According to r2SCAN+D3(BJ), LuSe5 in Cmcm, no. 63 has a density of 5.896 g/cm³, a mean distance to the nearest neighbour of 2.608 Å, a lattice constant a of 3.859 Å, a lattice constant b of 14.88 Å, a lattice constant c of 11.18 Å and a mean distance from the Lu site to its 8 nearest neighbours of 2.848 Å.

According to GLLB-SC, Pb2Li2STeF2 in P4mm, no. 99 has a mean electron mass of 0.33 m_e.

At the rev-vdW-DF2 level, MnCoSb3 in Cmmm shows a density of 7.598 g/cm³, a mean distance to the nearest neighbour of 2.606 Å, a lattice constant a of 8.795 Å, a lattice constant b of 12.56 Å, a lattice constant c of 3.793 Å and a mean distance from the Sb site to its first shell of neighbours of 2.633 Å.

At the r²SCAN level, HfIrSi5 in P4/mmm shows a density of 7.850 g/cm³, a mean distance to the nearest neighbour of 2.552 Å, a lattice constant a of 4.030 Å, a lattice constant c of 6.656 Å and a mean distance from the Si site to its first shell of neighbours of 2.763 Å.

At the DD-r2SCANH level, β-tellurium dioxide (at 6 GPa) (remark: doubtful: the step to a band edge, which was taken from another method's bands, may not hold here) shows a calculated band gap of 3.58 eV. Experiment gives TeO2 (Pbca) at ambient pressure an optical gap of 3.7 eV (optical absorption).

According to r²SCAN, V7Ag in I4/mmm, no. 139 has a density of states within about 0.2 eV of the Fermi level of 1.006 states/eV per atom.

According to rev-vdW-DF2, SnSb4Se7 in P-3m1, no. 164 has an energy of formation of -0.31 eV/atom.

At the vdW-DF-C09 level, NiCu4Ag2In2 in C2/m (on the lattice of AuCu4Ag2In2) shows a density of states within about 0.2 eV of the Fermi level of 0.398 states/eV per atom.

At the PBEsol level, KLiZnO2 in C2/m shows an energy of formation of -1.60 eV/atom.

According to r²SCAN, wurtzite ZnTe in P63mc (+3% biaxial strain in the (11-20) plane, other dimensions held) has a hole mass (harmonic mean over directions) of 0.263 m_e, an energy relative to the unstrained cell of 17.20 meV/atom and a mean in-plane stress, positive in tension of 3.118 GPa. In the lab, unstrained ZnTe (F-43m) shows a hole mass of 0.68 m_e.

At the PBEsol level, Sr2CdO2I2 in C2/m, no. 12 shows an energy of formation of -2.02 eV/atom.

At the r²SCAN level, γ-magnesium orthogermanate shows an energy of formation of -2.62 eV/atom.

At the r²SCAN level, Ag3Au3In2 in C2 (+3% biaxial strain in the (001) plane) shows a longest distance from In to its first shell of neighbours of 3.087 Å and a strain normal to the (001) plane of -3.855 %.

According to r²SCAN, CsSnH in P21/m has an elastic Debye temperature of 117.1 K.

According to r2SCAN+D3(BJ), C2H12F6N6Ti in C2/m, no. 12 (+1.2% biaxial strain in the (001) plane) has an energy relative to the unstrained cell of 0.620 meV/atom and a mean in-plane stress, positive in tension of 0.872 GPa.

According to r²SCAN, La2RhPdB2N2 in P-4m2, no. 115 has a density of states within about 0.2 eV of the Fermi level of 0.287 states/eV per atom, a shear modulus (Hill average) of 72.63 GPa, a Young's modulus (Hill average) of 189.7 GPa, an elastic constant C11 of 227.9 GPa, an elastic constant C12 of 121.7 GPa and an elastic constant C13 of 122.0 GPa.

According to HSE06, SrCd2Cl6 in C2/m (remark: doubtful: the result may have an error that comes from the set-up or the analysis) has a mean distance from the Cl site to its first shell of neighbours of 2.874 Å.

At the PBEsol level, W2B in I4/mcm (+3.6% shear strain between [001] and [100]) shows a density of states within about 0.2 eV of the Fermi level of 0.561 states/eV per atom, an energy relative to the unstrained cell of 7.978 meV/atom and a shear stress of 5.870 GPa.

At the LDA level, TaSi5CGe5 in P3m1 shows a density of states within about 0.4 eV of the Fermi level of 0.401 states/eV per atom.

According to PBEsol, B3AlAs4 in Amm2 has a bulk modulus of 111 GPa.

At the r²SCAN level, CaRhC in P42/mmc, no. 131 shows a density of states within about 0.2 eV of the Fermi level of 0.471 states/eV per atom.

According to PBEsol, Ti5Fe4Rh in P4/mmm has a density of states within about 0.2 eV of the Fermi level of 0.668 states/eV per atom, a spin polarisation near the Fermi level of 19.99 %, a shear modulus (Hill average) of 81.87 GPa, a Young's modulus (Hill average) of 217.0 GPa, an elastic constant C11 of 348.8 GPa and an elastic constant C12 of 113.7 GPa.

According to PBEsol, TiPdNi2Ge2 in P4mm, no. 99 has a lowest optical phonon at the zone centre (negative if imaginary) of 83.06 cm⁻¹.

According to r²SCAN, NbVRu3Si2 in R3m, no. 160 has a lattice constant a of 4.158 Å, a lattice constant c of 20.43 Å, a density of 8.193 g/cm³, a mean distance to the nearest neighbour of 2.519 Å, a shortest distance from V to its first shell of neighbours of 2.491 Å and a longest distance from V to its first shell of neighbours of 3.068 Å.